crystal & space group & case & method & remark & result & expt. \\
\hline
rhombohedral KBiTe2 & R3m & - & DFT (r2SCAN) & - & crystal density 5.572 g/cm3; nearest-neighbor distance averaged over all atoms 3.263 angstrom; unit-cell edge length a 4.544 angstrom; unit cell dimension c 25.16 angstrom; ⟨d⟩ from the K site to its 6 NNs 3.568 angstrom & - \\
tetragonal MgCd2Ir2Ag & I4mm & - & DFT (r2SCAN) & - & crystal density 12.29 g/cm3; nearest-neighbor distance averaged over all atoms 2.747 angstrom; unit-cell edge length a 4.579 angstrom; unit cell dimension c 19.11 angstrom; mean nearest-neighbour (NN) distance of magnesium for a coordination number of 14 2.962 angstrom; mean nearest-neighbour (NN) distance of cadmium for a coordination number of 14 2.981 angstrom & - \\
YPdP & F-43m & - & DFT (r2SCAN) & - & crystal density 6.194 g/cm3; nearest-neighbor distance averaged over all atoms 2.701 angstrom; unit-cell edge length a 6.238 angstrom; ⟨d⟩ from the P site to its 4 NNs 2.701 angstrom & - \\
B1 GaN & - & +2% uniaxial strain along [001] & DFT (r2SCAN) & - & crystal density 7.321 g/cm3; nearest-neighbor distance averaged over all atoms 2.099 angstrom; shortest bond length from N to its first coordination sphere 2.099 angstrom; maximum distance from N to its first-shell neighbors 2.155 angstrom; mean transverse strain ε_trans -0.611 % & unstrained GaN (wurtzite, P63mc): density = 6.095 g/cm³ (300 K) \\
orthorhombic La2PtGe & Amm2 & - & DFT-PBEsol & - & crystal density 8.944 g/cm3; nearest-neighbor distance averaged over all atoms 2.929 angstrom; unit-cell edge length a 4.333 angstrom; unit-cell parameter b 4.197 angstrom; unit cell dimension c 11.14 angstrom; ⟨d⟩ from the Pt site to its 9 NNs 3.049 angstrom & - \\
Sn4Se2STe & Cmmm & - & DFT (r2SCAN) & - & crystal density 5.950 g/cm3; nearest-neighbor distance averaged over all atoms 2.972 angstrom; unit-cell edge length a 8.535 angstrom; unit-cell parameter b 12.09 angstrom; unit cell dimension c 4.285 angstrom; ⟨d⟩ from the Sn site to its 6 NNs 3.026 angstrom & - \\
YZrZn2 & Amm2 & - & DFT (r2SCAN) & - & crystal density 6.191 g/cm3; nearest-neighbor distance averaged over all atoms 2.778 angstrom; unit-cell edge length a 4.285 angstrom; unit-cell parameter b 3.515 angstrom; unit cell dimension c 11.07 angstrom; ⟨d⟩ from the Zn site to its 9 NNs 2.897 angstrom & - \\
monoclinic NaHS & P21/m & - & hybrid DFT (HSE06) & - & crystal density 1.792 g/cm3; nearest-neighbor distance averaged over all atoms 1.779 angstrom; unit-cell edge length a 3.933 angstrom; unit-cell parameter b 4.488 angstrom; unit cell dimension c 5.973 angstrom; lattice parameter β (conventional cell) 99.80 deg & a = 3.916, b = 4.454, c = 5.938 Å (4 K, neutron powder diffraction, on the paper's own axes); NaHS (rhombohedral, R-3m): density = 1.79 g/cm³ \\
monoclinic SO2 & C2/c & - & rVV10 & - & crystal density 2.539 g/cm3; nearest-neighbor distance averaged over all atoms 1.582 angstrom; unit-cell parameter b 4.440 angstrom; unit cell dimension c 4.875 angstrom; lattice parameter β (conventional cell) 97.59 deg; ⟨d⟩ from the S site to its 2 NNs 1.582 angstrom & SO2 (phase not stated): density = 1.928 g/cm³ (82 K) \\
AlIn3N2PAs & Pm & - & DFT (r2SCAN) & - & crystal density 5.467 g/cm3; nearest-neighbor distance averaged over all atoms 2.204 angstrom; unit-cell edge length a 5.372 angstrom; unit-cell parameter b 3.694 angstrom; unit cell dimension c 7.736 angstrom; lattice parameter β (conventional cell) 90.20 deg & - \\
Ta2Ti2Ir3Rh & Fmmm & - & DFT (r2SCAN) & - & crystal density 15.37 g/cm3; nearest-neighbor distance averaged over all atoms 2.744 angstrom; unit-cell edge length a 7.322 angstrom; unit-cell parameter b 8.179 angstrom; unit cell dimension c 8.209 angstrom; ⟨d⟩ from the Ti site to its 12 NNs 2.797 angstrom & - \\
zinc-blende BeS & F-43m & -1% uniaxial strain along [110] & DFT (r2SCAN) & - & crystal density 2.372 g/cm3; nearest-neighbor distance averaged over all atoms 2.102 angstrom; shortest bond length from Be to its first coordination sphere 2.102 angstrom; maximum distance from Be to its first-shell neighbors 2.110 angstrom; mean transverse strain ε_trans 0.198 % & unstrained BeS (cubic, F-43m): density = 2.37 g/cm³ (theoretical density) \\
rhombohedral Cs3Au3P2 & R-3m & - & DFT (r2SCAN) & - & crystal density 6.686 g/cm3; nearest-neighbor distance averaged over all atoms 2.871 angstrom; unit-cell edge length a 6.649 angstrom; unit cell dimension c 20.46 angstrom; ⟨d⟩ from the Au site to its 2 NNs 2.389 angstrom & - \\
ZnTiF6 & Fm-3m & - & DFT (r2SCAN) & - & crystal density 3.235 g/cm3; nearest-neighbor distance averaged over all atoms 1.886 angstrom; unit-cell edge length a 7.756 angstrom; ⟨d⟩ from the Zn site to its 6 NNs 2.009 angstrom & - \\
orthorhombic Sn2Pb2CGe3 & Pmm2 & - & DFT-PBEsol & - & crystal density 6.923 g/cm3; nearest-neighbor distance averaged over all atoms 2.531 angstrom; unit-cell edge length a 4.140 angstrom; unit-cell parameter b 4.231 angstrom; unit cell dimension c 12.08 angstrom; avg. 1NN shell distance (Pb site) 2.599 angstrom & - \\
tetragonal CuAlSnTe4 & I-4 & - & hybrid DFT (HSE06) & - & crystal density 5.366 g/cm3; nearest-neighbor distance averaged over all atoms 2.645 angstrom; unit-cell edge length a 6.083 angstrom; unit cell dimension c 12.04 angstrom; ⟨d⟩ from the Te site to its 3 NNs 2.677 angstrom & - \\
orthorhombic MoTe2 & Pnnm & - & DFT (r2SCAN) & - & crystal density 8.118 g/cm3; nearest-neighbor distance averaged over all atoms 2.687 angstrom; unit-cell edge length a 5.990 angstrom; unit-cell parameter b 6.813 angstrom; unit cell dimension c 3.520 angstrom; ⟨d⟩ from the Mo site to its 6 NNs 2.709 angstrom & MoTe2 (P63/mmc): density = 7.7 g/cm³ \\
orthorhombic IrCo2Al3 & Cmmm & - & DFT (r2SCAN) & - & crystal density 8.959 g/cm3; nearest-neighbor distance averaged over all atoms 2.458 angstrom; unit-cell edge length a 4.084 angstrom; unit-cell parameter b 12.20 angstrom; unit cell dimension c 2.909 angstrom; ⟨d⟩ from the Co site to its 8 NNs 2.489 angstrom & - \\
monoclinic HfSnS4 & P2/m & - & r2SCAN+D3(BJ) & - & crystal density 5.146 g/cm3; nearest-neighbor distance averaged over all atoms 2.544 angstrom; mean nearest-neighbour (NN) distance of hafnium for a coordination number of 6 2.555 angstrom; mean nearest-neighbour (NN) distance of tin for a coordination number of 6 2.569 angstrom & - \\
Cu2FeI4 & I-42m & - & DFT-PBEsol & - & crystal density 5.562 g/cm3; nearest-neighbor distance averaged over all atoms 2.571 angstrom; unit-cell edge length a 5.919 angstrom; unit cell dimension c 11.77 angstrom; ⟨d⟩ from the Fe site to its 4 NNs 2.575 angstrom & - \\
tetragonal BaZrPb2O6 & P4mm & - & hybrid DFT (HSE06) & - & crystal density 8.159 g/cm3; nearest-neighbor distance averaged over all atoms 2.211 angstrom; unit-cell edge length a 4.206 angstrom; unit cell dimension c 8.500 angstrom; avg. 1NN shell distance (Zr site) 2.009 angstrom & - \\
trigonal Cd6S2SeTe3 & P3m1 & - & DFT (r2SCAN) & - & crystal density 5.412 g/cm3; nearest-neighbor distance averaged over all atoms 2.661 angstrom; unit-cell edge length a 4.425 angstrom; unit cell dimension c 21.72 angstrom; ⟨d⟩ from the Cd site to its 4 NNs 2.716 angstrom & - \\
tetragonal CaZn4S5 & I-4m2 & - & DFT (r2SCAN) & - & crystal density 3.569 g/cm3; nearest-neighbor distance averaged over all atoms 2.381 angstrom; unit-cell edge length a 3.901 angstrom; unit cell dimension c 28.25 angstrom; ⟨d⟩ from the S site to its 4 NNs 2.413 angstrom & - \\
RhPt2NiAl4 & Cmmm & - & DFT (r2SCAN) & - & crystal density 10.18 g/cm3; nearest-neighbor distance averaged over all atoms 2.552 angstrom; unit-cell edge length a 6.061 angstrom; unit-cell parameter b 12.13 angstrom; unit cell dimension c 2.927 angstrom; ⟨d⟩ from the Rh site to its 14 NNs 2.752 angstrom & - \\
Cs2RbAsF6 & Fm-3m & -0.8% uniaxial strain along [110] & hybrid DFT (HSE06) & - & crystal density 4.180 g/cm3; nearest-neighbor distance averaged over all atoms 2.378 angstrom; shortest bond length from Cs to its first coordination sphere 3.350 angstrom; maximum distance from Cs to its first-shell neighbors 3.399 angstrom; mean transverse strain ε_trans 0.308 % & - \\
AgLaSn & P63/mmc & - & DFT (r2SCAN) & - & crystal density 7.432 g/cm3; nearest-neighbor distance averaged over all atoms 2.988 angstrom; unit-cell edge length a 4.779 angstrom; unit cell dimension c 8.256 angstrom; ⟨d⟩ from the Ag site to its 3 NNs 2.759 angstrom & - \\
trigonal Zr6CO2 & P-31m & - & DFT (r2SCAN) & - & crystal density 6.714 g/cm3; nearest-neighbor distance averaged over all atoms 2.291 angstrom; unit-cell edge length a 5.683 angstrom; unit cell dimension c 5.229 angstrom; ⟨d⟩ from the Zr site to its 3 NNs 2.302 angstrom & - \\
L21 VNi2Al & - & - & DFT (r2SCAN) & - & crystal density 6.830 g/cm3; nearest-neighbor distance averaged over all atoms 2.489 angstrom; unit-cell edge length a 5.748 angstrom; ⟨d⟩ from the V site to its 8 NNs 2.489 angstrom & a = 5.803 Å (experimental value quoted from da Rocha et al.) \\
tetragonal W2AlSb3 & P-4m2 & - & DFT (r2SCAN) & - & crystal density 10.73 g/cm3; nearest-neighbor distance averaged over all atoms 2.799 angstrom; unit-cell edge length a 3.848 angstrom; unit cell dimension c 7.941 angstrom; ⟨d⟩ from the W site to its 9 NNs 2.849 angstrom & - \\
cubic TiV & Pm-3m & - & DFT-PBEsol & not the ground state; doubtful & crystal density 5.611 g/cm3; nearest-neighbor distance averaged over all atoms 2.668 angstrom; unit-cell edge length a 3.081 angstrom; ⟨d⟩ from the V site to its 8 NNs 2.668 angstrom & - \\
Al2RuGa3 & R-3m & - & DFT-PBEsol & - & crystal density 6.530 g/cm3; nearest-neighbor distance averaged over all atoms 2.629 angstrom; unit-cell edge length a 5.153 angstrom; unit cell dimension c 12.08 angstrom; ⟨d⟩ from the Al site to its 16 NNs 3.012 angstrom & - \\
AgMgSn & I4mm & - & DFT (r2SCAN) & - & crystal density 6.566 g/cm3; nearest-neighbor distance averaged over all atoms 2.955 angstrom; unit-cell edge length a 3.191 angstrom; unit cell dimension c 12.47 angstrom; ⟨d⟩ from the Mg site to its 12 NNs 3.093 angstrom & - \\